Calculated properties

crystal; space group; system; expt.; method; remark; result
ordered Ga₀.₂Al₀.₈P; #119; -; -; TPSS; doubtful: it includes the strain energy of another functional's geometry; formation energy from the elements -0.60 eV atom⁻¹
Zn₄Au₃Ag₃; #12; -; -; PBEsol; -; formation energy from the elements -0.16 eV atom⁻¹
BeO; I4/m; -; BeO (P63mc): density = 3 g/cm³ (fiber); PBEsol; -; "unit cell dimension a 6.806 Å; c-axis length 2.768 Å; crystal density 2.591 g cm⁻³; mean NN distance 1.588 Å"
Zr2VFe3; R-3m; at 4 GPa; -; r2SCAN; doubtful; volume strain ε_V -3.106 %
Mo2N; P-31m; -; Mo2N (I41/amd): volume = 11.76 Å³/atom (diffraction); PET-OMat-S (machine-learned potential); -; mean atomic volume 12.3 Å³ per atom
ordered In₀.₂₅Al₀.₇₅P₀.₇₅As₀.₂₅; #6; with the lattice vectors of GaAl₃P₃As; -; HSE06; -; frequency of the lowest Γ-point optical mode (negative values denote imaginary frequencies) 57.81 cm⁻¹
t-lanthanum vanadate; -; +3% [001] uniaxial strain, lateral dimensions fixed; -; PET-OMAD-S+D3(BJ) (machine-learned potential); -; "total energy per atom referenced to zero strain 9.420 meV atom⁻¹; stress along the uniaxial loading direction (positive for tension) 6.215 GPa"
SnTiZrSe₆; #156; -; -; LDA; -; electronic density of states near the Fermi level (within about 0.2 eV) 0.130 states/eV per atom
Zr3STe5; P3m1; -; -; r²SCAN+rVV10; -; "elastic constant C33 35.77 GPa; elastic constant C44 12.70 GPa; Poisson's ratio (Voigt–Reuss–Hill average) 0.216"
ordered IrAl₀.₅Ga₀.₅; #225; -; -; WC; -; "electronic density of states near the Fermi level (within about 0.2 eV) 0.425 states/eV per atom; Fermi-surface average of v_F 3.657 10⁵ m/s"
epsilon-indium monoselenide; #187; -; InSe (phase not stated): formation enthalpy = -28.2 kcal/mol (298 K, combustion calorimetry); PBEsol+D3; doubtful: it includes the strain energy of another functional's geometry; formation energy from the elements -0.49 eV atom⁻¹
aluminum monotelluride; #166; (0001) plane strained biaxially by -1.5%; -; PET-OMat-S+D3(BJ) (machine-learned potential); -; mean atomic volume 29.9 Å³ per atom